Simulation summary

When tetragonal AlIn2AsSb2(100) surface (space group I-4m2, tetragonal) (8.8 Å thick film) is calculated with PBEsol, the theoretical bandgap is 0.74 eV. We ran HISS+SOC on the (101) surface of RuNi2Ga3 (space group P4/mmm) (8.4 Å film) and found that its theoretical bandgap is 0.00 eV. When cubic YK2O6I(110) surface (space group Fm-3m, cubic) (5.8 Å thick film) is calculated with HSE12, the theoretical bandgap is 4.24 eV. When tetragonal BiMgCs(100) surface (space group P4/nmm, tetragonal) (12.5 Å thick film) is calculated with TM, the theoretical bandgap is 0.50 eV. When monoclinic ordered ZnSn0.5Ge0.5P2 (space group Pm, monoclinic) is calculated with r2SCAN, the theoretical bandgap is 0.00 eV. We ran mBEEF on rhombohedral Al4CdSb4S(11-20) surface (space group R3m, rhombohedral) (4.3 Å thick film) and found that its theoretical bandgap is 1.98 eV. Experimentally, bulk LaBr3 (P63/m) has a band gap of 5.9 eV. We ran HSE06 on hexagonal LaBr3(0001) surface (6.7 Å thick film) and found that its theoretical bandgap is 4.36 eV. When monoclinic WYN3 (space group C2/m, monoclinic) is calculated with HSE12s, the theoretical bandgap is 1.34 eV. We ran r2SCAN on the (11-20) surface of Ba2AgAuAs2 (space group P-6m2) (4.5 Å film) and found that its theoretical bandgap is 0.84 eV. When tetragonal Ti2CoSi2(100) surface (space group P4/mbm, tetragonal) (5.9 Å thick film) is calculated with r2SCAN, the theoretical bandgap is 0.00 eV. When AgGaSTe (space group Cc) is calculated with HISS, the theoretical bandgap is 1.99 eV. We ran CAM-B3LYP on rhombohedral TiHf2S3Se3 (space group R3, rhombohedral) and found that its theoretical bandgap is 3.56 eV. When a (001) slab of BiCuO3 (~13 Å thick, indexed on the ordered crystal's axes) is calculated with HSE06, the theoretical bandgap is 1.79 eV. When cubic BiInAg(110) surface (space group F-43m, cubic) (12.0 Å thick film) is calculated with HSE06, the theoretical bandgap is 0.00 eV. When tetragonal Ni2RuW (space group I-4m2, tetragonal) is calculated with r2SCAN+rVV10, the theoretical bandgap is 0.00 eV. We ran HISS on tetragonal Zr2N2O(101) surface (space group I4/mmm, tetragonal) (7.5 Å thick film) and found that its theoretical bandgap is 4.01 eV. We ran HSE06 on cubic Al2Y6O(111) surface (space group Fm-3m, cubic) (21.8 Å thick film) and found that its theoretical bandgap is 0.00 eV. When a (100) slab of Rh2Ge (approximately 11 Å thick, with Ir on the outermost Rh sites) is calculated with HSE06, the theoretical bandgap is 0.00 eV. When a sheet of InSbSTe2 (space group Pm) (2 layers) is calculated with r2SCAN+D3(BJ)-ATM+SOC, the theoretical bandgap is 0.15 eV. When the (100) surface of Hf2CoSn (space group P21/m) (16.3 Å film) is calculated with HSEsol, the theoretical bandgap is 0.00 eV. When monoclinic PtSnO4 (space group C2/m, monoclinic) is calculated with sX-LDA, the theoretical bandgap is 3.82 eV. We ran DD-PBE0 on monoclinic Y2SrF8 (space group C2/m, monoclinic) and found that its theoretical bandgap is 11.91 eV. When the (110) surface of La4CuZn (space group P4/mmm) (7.9 Å film) is calculated with HSE12, the theoretical bandgap is 0.00 eV. We ran HSE06 on tetragonal Zn4Pt5Zr (space group P4/mmm, tetragonal) and found that its theoretical bandgap is 0.00 eV. In the lab, bulk CoB (Pnma) shows a band gap of 0 eV (a metal, no gap). When orthorhombic CoB(110) surface (space group Pnma, orthorhombic) (6.5 Å thick film) is calculated with r2SCAN (remark: doubtful: the gap is so narrow that the bands may be crossed or inverted), the theoretical bandgap is 0.02 eV. When monoclinic AcCN2F(010) surface (space group P21/m, monoclinic) (10.3 Å thick film) is calculated with PBEsol, the theoretical bandgap is 3.39 eV. We ran BEEF-vdW on tetragonal AlRu3Ta2(110) surface (space group P4/mmm, tetragonal) (8.8 Å thick film) and found that its theoretical bandgap is 0.00 eV. We ran PBEsol+DMFT on tetragonal TaNiO4(110) surface (space group I41md, tetragonal) (4.6 Å thick film) and found that its theoretical bandgap is 1.01 eV. When monoclinic MnCaF6(010) surface (space group C2/m, monoclinic) (11.4 Å thick film) is calculated with r2SCAN+rVV10, the theoretical bandgap is 2.34 eV. When orthorhombic V5Ti(100) surface (space group Cmmm, orthorhombic) (8.6 Å thick film) is calculated with HSEsol, the theoretical bandgap is 0.00 eV. When RuNi2Cu2 (space group R-3m) is calculated with r2SCAN, the theoretical bandgap is 0.00 eV. Experimentally, bulk Al (Fm-3m) has a band gap of 0 eV (a metal, no gap). We ran rSCAN on fcc Al(001) surface (8.0 Å thick film) and found that its theoretical bandgap is 0.00 eV.